Formula	Symmetry	System	Theory	Result	expt.
trigonal LaAlO₃	P3m1	-	r2SCAN+rVV10	atomic volume 13 Å³/atom	LaAlO3 (Pm-3m): volume 11.08 Å³/atom (diffraction)
cubic LaSn₃	Pm-3m	keeping the LaPb₃ lattice	rev-vdW-DF2	lowest Γ-point phonon frequency excluding acoustic modes (imaginary reported as negative) 41.45 cm⁻¹	-
hexagonal LaCu₂	P6/mmm	-	LDA	lowest Γ-point phonon frequency excluding acoustic modes (imaginary reported as negative) 119.0 cm⁻¹	-
GaAl2P2As	P3m1	-	optB88-vdW	calculated lowest direct band-gap energy E_dir 1.461 eV	-